crystal  space group  system  theory  result  measured
ordered Mg<sub>0.5</sub>Zn<sub>0.5</sub>O  P-6m2  at 4 GPa  PBEsol+D3(BJ)  calculated smallest direct gap 2.071 eV  Mg0.5Zn0.5O (alloy, P63mc): band gap = 4.5 eV (film)
Mg<sub>2</sub>Ba<sub>2</sub>SeS<sub>3</sub>  Pmm2  -  r²SCAN+D3(BJ)-ATM  static dielectric constant 13  -
Ag2Cu2BiSb  P-4m2  -  r²SCAN-L  density of states within about 0.4 eV of the Fermi level 0.381 states/eV per atom; energy of mixing from AgCuSb and AgCuBi in the F-43m structure -0.424 meV/atom  -
InNbO<sub>4</sub> (indium orthoniobate)  P2/c  +1.5% shear, axes [100] and [010]  HSE06  mean distance to the nearest neighbour 1.944 Å; shortest distance from O to its first shell of neighbours 1.868 Å; longest distance from O to its first shell of neighbours 2.167 Å  -
CSi<sub>3</sub>  P2/m  -  PET-OMAD-S (machine-learned potential)  volume 13 Å³/atom  -
NbF4  I4/mmm  -  optB86b-vdW  density of states within about 0.4 eV of the Fermi level 0.673 states/eV per atom  -
RuCs<sub>2</sub>Br<sub>5</sub>Cl  I4mm  -  PBEsol  net magnetic moment 0.2 μB/atom  -
manganese gallium germanide (MnGaGe)  P4/nmm  uniaxial [100] strain of -2.4%  AM05  net magnetic moment 0.6 μB/atom  unstrained MnGaGe (P4/nmm): saturation moment per atom = 0.5533 μB (4.2 K, saturation magnetization)